Task: estimate the PBEsol result for the (110) surface of PtNiSi2 (P4mm) (9.2 Å film).
Answer: electronic density of states near the Fermi level (within about 0.2 eV) 0.231 states/eV per atom

Task: estimate the PBE result for the InAlSb2(11-20) surface (R3m) (6.7 Å film) (remark: doubtful: it includes the strain energy of another functional's geometry).
Answer: surface energy σ 0.43 J m-2

Q: What does PBEsol give for the In2AlSb2As(11-20) surface (P3m1) (8.9 Å film)?
A: The VBM depth below vacuum is 4.84 eV.

Task: estimate the PET-OMat-S (machine-learned potential) result for Ga substituting for Sn in TiSnS2Se2 (P3m1) (1 in 4) (remark: doubtful: it includes the strain energy of another functional's geometry).
Answer: substitution energy 0.45 eV

When bulk ZrO2 (phase not stated) is measured, the band gap is 5.8 eV (indirect).
Q: What does r2SCAN0 give for the (100) surface of ZrO2 (Pca21) (10.5 Å film)?
A: The calculated band gap Eg is 6.14 eV.

Q: What does PBE give for the SnO2(100) surface (P4_2/nmc) (7.2 Å film)?
A: The mean nearest-neighbor separation is 2.083 Å, the geometric slab thickness excluding atomic radii is 5.720 Å and the minimum interatomic distance is 2.051 Å.

When bulk ZnS (2H, P63mc) is measured, the band gap is 3.91 eV (2 K, gap at Gamma).
Q: What does HSE06@PBE give for the 2H-ZnS(11-20) surface (7.7 Å film)?
A: The calculated band gap Eg is 3.76 eV.

Task: estimate the rev-vdW-DF2 result for a neutral Ni vacancy in H2NiO2 (P-3m1) (under +0.75% of biaxial strain in the (0001) plane, 45-atom cell, from the pure elements).
Answer: formation energy E_f 0.48 eV

Q: What does optB88-vdW give for Sb substituting for S (site 1 of 3) in TaMoS3Se (P3m1) (1 in 12)?
A: The electronic density of states near the Fermi level (within about 0.4 eV) is 0.348 states/eV per atom.

Experiment gives In0.75Ga0.25P (P63mc) a band gap of 1.6 eV (nanostructure, 10 K, photoluminescence assigned to band-to-band emission).
Task: estimate the PBEsol result for In3GaP4 (Cm).
Answer: calculated largest energy gap near the Fermi level 0.594 eV and calculated occupied-unoccupied gap 0.594 eV

Task: estimate the PW91 result for a sheet of Bi2Sb2Se2STe3.
Answer: alloy formation energy referenced to the corresponding Bi2Sb2Se3Te3 and Bi2Sb2S3Te3 sheets 1.109 meV/atom

Task: estimate the PBEsol result for the Heusler FeCo2Ge(110) surface (Fm-3m) (4.0 Å film).
Answer: total magnetic moment per atom 1.25 Bohr magnetons per atom

When Al2O3 (R-3c) is measured, the formation enthalpy is -1670 kJ/mol (corundum, 293 K).
Q: What does PBE give for sapphire (Al2O3)?
A: The formation energy from the elements is -2.99 eV atom⁻¹.

Q: What does vdW-DF-C09 give for a sheet of alpha-PtO2 (P-3m1) (4 layers)?
A: The VBM depth below vacuum is 7.18 eV.

Q: What does r2SCAN give for a Si-on-Ga substitution in a sheet of GaSe (under +2% of biaxial strain in its plane, 1 in 18) (remark: doubtful)?
A: The net spin magnetisation per cell is 0.450 Bohr magnetons and the maximum site-projected spin moment is 0.031 Bohr magnetons.

Task: estimate the WC result for Cd2SeS (P-4m2) (remark: doubtful: it includes the strain energy of another functional's geometry).
Answer: mixing enthalpy with respect to F-43m CdS and F-43m CdSe 5.717 meV/atom

Task: estimate the r2SCAN result for In substituting for Ge in HfGeO4 (Cmmm) (1 in 4) (remark: doubtful: it includes the strain energy of another functional's geometry).
Answer: substitution energy 1.61 eV

Q: What does BLYP give for the FeCoPt2(110) surface (Pmmm) (8.7 Å film)?
A: The electronic density of states near the Fermi level (within about 0.2 eV) is 0.967 states/eV per atom, the near-EF spin polarization is -61.21 % and the maximum site-projected spin moment is 3.079 Bohr magnetons.

Task: estimate the r2SCAN+rVV10 result for a Ta-on-Mo substitution in TiMoSe4 (P-6m2) (1 in 4).
Answer: electronic density of states near the Fermi level (within about 0.4 eV) 0.386 states/eV per atom

Task: estimate the LAK result for the (110) surface of HfSnS4 (Imma) (10.3 Å film).
Answer: VBM depth below vacuum 6.54 eV

Task: estimate the PBEsol result for a neutral vacancy on the N sublattice (next to 3 Ge and 1 Mg) in MgGeN2 (P3m1) (under +2% of biaxial strain in the (0001) plane (on the ordered crystal's own axes), 36-atom cell).
Answer: mean radial shift ⟨Δr⟩ of the defect's first neighbours (negative if inward) 0.013 Å and max. displacement of host atoms 0.067 Å

Q: What does PBEsol give for the SiGe(010) surface (Ama2) (11.1 Å film, hydrogen-capped)?
A: The distance between the slab's top and bottom atomic planes, not counting H is 9.732 Å and the shortest distance between non-H atoms is 2.342 Å.

Q: What does PET-MAD-S 1.6 (machine-learned potential) give for the (010) surface of HfZrTiN3 (Imm2) (4.4 Å film)?
A: The surface energy σ is 1.50 J m-2.

Task: estimate the r2SCAN+rVV10 result for a neutral Bi-on-Ge antisite in GeBiSbS4 (R3m) (28-atom cell, from the pure elements) (remark: doubtful: it includes the strain energy of another functional's geometry).
Answer: formation energy E_f -0.14 eV